{"formula": "tetragonal Sr2TiMoO6", "sg": "P4/mmm, No. 123", "xc": "CHGNet 0.3.0 (machine-learned potential)", "volume [Å³/atom]": 13.0}
{"formula": "spinel silicon nitride", "case": "(001) plane strained biaxially by +1%", "xc": "PBE0@PBE", "calculated smallest direct gap [eV]": 5.229, "measured": "unstrained Si3N4 (c (cubic), Fd-3m): band gap = 4.8 eV"}
{"formula": "alpha′-Ag3In", "sg": "Pm-3m, No. 221", "case": "(111) plane strained biaxially by +1.6%", "xc": "WC", "calculated band gap [eV]": 0.00}
{"formula": "trigonal ordered Cd0.5Zn0.5Se", "sg": "P3m1, No. 156", "case": "+1% axial strain in the [0001] direction", "xc": "Stillinger-Weber (force field)", "volume [Å³/atom]": 25.2}
{"formula": "hexagonal ScRe6Ge6", "sg": "P6/mmm, No. 191", "xc": "LDA", "volume [Å³/atom]": 15.6}
{"formula": "cubic sodium tetraselenophosphate", "sg": "I-43m, No. 217", "case": "constrained to the Na3SbSe4 lattice", "xc": "r²SCAN", "remark": "without LO-TO splitting", "top optical phonon [cm-1]": 407}
{"formula": "rhombohedral Ta7Fe6", "sg": "R-3m, No. 166", "case": "(0001) plane strained biaxially by -0.8%", "xc": "PBEsol", "strain normal to the (0001) plane [%]": 0.795}
{"formula": "SnMoS4", "sg": "P-6m2", "xc": "PBE+D3(BJ)", "remark": "doubtful: the gap is so narrow that the bands may be crossed or inverted", "calculated band gap [eV]": 0.11}
{"formula": "WS2", "sg": "P63/mmc", "case": "+1% biaxial strain in the (0001) plane", "xc": "PBE+D3(BJ)", "remark": "without LO-TO splitting", "top optical phonon [cm-1]": 434, "measured": "WS2 (P63/mmc): highest zone-centre phonon = 438 cm⁻¹ (at 300 K, by infrared reflectance, on a pressed pellet)"}
{"formula": "hexagonal RbAu5", "sg": "P6/mmm, No. 191", "case": "constrained to the BaAu5 lattice", "xc": "revPBE", "density of states within about 0.2 eV of the Fermi level [states/eV per atom]": 0.202}
{"formula": "CsCl-type MgPd", "sg": "Pm-3m", "case": "+1% uniaxial strain along [001]", "xc": "PET-MAD-S 1.6 (machine-learned potential)", "remark": "without LO-TO splitting", "top optical phonon [cm-1]": 242}
{"formula": "tetragonal NaYGe2O6", "sg": "P4/mmm, No. 123", "case": "pressure: 16 GPa", "xc": "GW (G0W0@PBE)", "calculated band gap [eV]": 4.13}